At the GGA-PBEsol level, Sc₂HfN₂ [R3̄m, No. 166] shows a bulk resistivity at room temperature of 27.4 uOhm cm.
As measured, Zr0.5Ti0.5Te2 (P2/m) has c = 6.55 Å (X-ray diffraction, on the paper's own axes). At the r2SCAN+D3(BJ) level, ordered Zr₀.₅Ti₀.₅Te₂ [P2/m, No. 10] (+1.2% biaxial strain in the (100) plane) shows an a-axis length of 6.562 Å, a lattice constant b of 3.933 Å, a lattice parameter c of 6.818 Å, a crystal density of 6.130 g/cm3, a mean nearest-neighbour (NN) spacing of 2.813 Å and a shortest Te–X distance (X in the first shell) of 2.795 Å.
At the r2SCAN meta-GGA level, Fr₂AsOClF₄ [I4mm, No. 107] shows a frequency of the highest optical mode at Γ in the computed cell of 891.5 cm⁻¹.
According to r2SCAN meta-GGA, Mg₃BeP₂O [P4/mmm, No. 123] has a formation enthalpy of -0.95 eV/atom.
According to WC, CsBiSeTe [R3m, No. 160] has a theoretical bandgap of 1.04 eV.
At the GFN1-xTB (tight binding) level, Rh₇Al [Fm3̄m, No. 225] shows a vL (polycrystal) of 5.334 km/s, a polycrystalline transverse sound velocity of 3.042 km/s and an elastic Debye temperature θD of 422.7 K.
At the HSE06 hybrid DFT level, In₂Al₂PSb₃ [Pmm2, No. 25] shows a crystal density of 4.786 g/cm3, a mean nearest-neighbour (NN) spacing of 2.584 Å, an a-axis length of 4.383 Å, a lattice constant b of 8.720 Å, a lattice parameter c of 6.172 Å and a mean Sb–neighbor distance (4 nearest neighbors) of 2.737 Å.
At the rVV10 level, Ba₂SrSiCl₂ [Immm, No. 71] shows a minimum optical phonon frequency ω_min at the Γ point (imaginary modes negative) of 61.52 cm⁻¹.
At the GGA-PBEsol level, Be2Zn2TeSe3 [Pm] shows a mean atomic volume of 20.8 Å3/atom.
At the GGA-PBEsol level, MgPb2ZnTe4 [R3m] (remark: doubtful) shows an average ε∞ of 9.412 and an orientationally averaged refractive index in the long-wavelength limit of 3.068.
According to PET-MAD-S 1.6 (machine-learned potential), Rb₂Ca₂H₄ClF [I4/mmm, No. 139] has a bulk modulus B0 of 28 GPa.
At the DFT-LDA level, Cd2ScBiO6 [R3] (remark: doubtful: it includes the strain energy of another functional's geometry) shows a formation enthalpy of -1.93 eV/atom.
According to GGA-PBEsol, TiHf₂B₆ [P6/mmm, No. 191] has a near-Fermi-level density of states (DOS, window half-width ≈ 0.2 eV) of 0.099 states/eV per atom, a Hill shear modulus of 257.3 GPa, a modulus of elasticity (Hill average) of 582.6 GPa, a C11 of 636.5 GPa, a C12 of 66.49 GPa and a C13 of 127.4 GPa.
According to SG4, CdZnSSe [Pmm2, No. 25] (remark: doubtful) has a static dielectric constant ε0 of 10.3.
At the GGA-PBEsol level, Ba₂LiAuAs₂ [P6̄m2, No. 187] (-1% biaxial strain in the (10-10) plane) shows a mean atomic volume of 26.0 Å3/atom.
According to HSE06 hybrid DFT, Hf₂Ti₂CN₂ [Imm2, No. 44] has a mean atomic volume of 12.3 Å3/atom.
At the r2SCAN meta-GGA level, TaVCo₂Sb₂ [P4̄m2, No. 115] shows a near-Fermi-level density of states (DOS, window half-width ≈ 0.2 eV) of 0.551 states/eV per atom, a spin polarisation near the Fermi level of 98.30 % and a maximum site-projected spin moment of 2.137 μ_B.
When unstrained Mn2CoSn (F-43m) is measured, the saturation moment per atom is 0.745 μB (polycrystal, 5 K, SQUID). At the r2SCAN meta-GGA level, Mn₂CoSn [F4̄3m, No. 216] (-2.4% uniaxial strain along [111]) shows a net spin moment of 2.25 μB per atom.
At the PET-OMat-S (machine-learned potential) level, NbCu₂ [I4/mmm, No. 139] shows a minimum optical phonon frequency ω_min at the Γ point (imaginary modes negative) of 146.6 cm⁻¹.
According to HSE06 hybrid DFT, Ba₃Sb₂O₈ [R3̄m, No. 166] (-1.2% biaxial strain in the (0001) plane) has a theoretical min. direct gap of 4.768 eV, a strain-induced change in total energy of 1.620 meV/atom and a mean biaxial stress (tension positive) of -1.244 GPa.
According to SevenNet-0 (machine-learned potential), HfTiVInC [Pmmm] (remark: doubtful: the cell and its end members may not have kept one structure) has a formation energy referenced to the P4/mmm phases of HfTi₂InC and HfV₂InC of -11.94 meV/atom.
At the r2SCAN+SOC level, CaAg2In [Fm-3m] shows a mean atomic volume of 21.4 Å3/atom.
According to SevenNet-0 (machine-learned potential), ZrSe [P6₃mc, No. 186] has a formation enthalpy of -0.82 eV/atom.
At the HSEsol level, CrB-type ScSi [Cmcm] (remark: without LO-TO splitting) shows a highest optical phonon frequency at Γ of 411 cm⁻¹.
At the HSE06 hybrid DFT level, Pb₄CdS₅ [I4, No. 79] shows an a-axis length of 9.263 Å, a lattice parameter c of 5.960 Å, a crystal density of 7.153 g/cm3 and a mean nearest-neighbour (NN) spacing of 2.768 Å.
According to DFT-LDA, ordered MgS₀.₂₅Te₀.₇₅ [Cm, No. 8] (-2% biaxial strain in the (001) plane) has a strain-induced change in total energy of 3.672 meV/atom and a mean biaxial stress (tension positive) of -0.989 GPa.
At the r2SCAN meta-GGA level, Zn4S3Se [Pmm2] (remark: without LO-TO splitting) shows a highest optical phonon frequency at Γ of 329 cm⁻¹.
At the GGA-PBEsol level, Nb3VAu4Al4 [C2/m] shows a near-Fermi-level density of states (DOS, window half-width ≈ 0.4 eV) of 0.776 states/eV per atom, a spin polarisation near the Fermi level of 7.87 %, a frequency of the highest optical mode at Γ in the computed cell of 339.3 cm⁻¹, a maximum site-projected spin moment of 1.653 μ_B and a formation energy referenced to the P63/mmc phases of NbAuAl and VAuAl of -0.133 meV/atom.
According to GGA-PBEsol, Pd7Ga [Fm-3m] (on the lattice of Pd7Sn) has a near-Fermi-level density of states (DOS, window half-width ≈ 0.2 eV) of 1.418 states/eV per atom.
At the HSE06 hybrid DFT level, Pb2CdS3 [Immm] (remark: without LO-TO splitting) shows a highest optical phonon frequency at Γ of 235 cm⁻¹.
According to HSE06 hybrid DFT, InGaAsBi [P3m1, No. 156] has a C44 of 21.50 GPa, a polycrystalline Poisson's ratio ν (Hill average) of 0.270, a vL (polycrystal) of 3.634 km/s, a polycrystalline transverse sound velocity of 2.040 km/s and an elastic Debye temperature θD of 217.1 K.
According to WC+SOC, In2Se [P-3m1] (on the lattice of In2Te) has a near-Fermi-level density of states (DOS, window half-width ≈ 0.2 eV) of 0.248 states/eV per atom and an average electron speed at the Fermi level of 5.790 10⁵ m/s.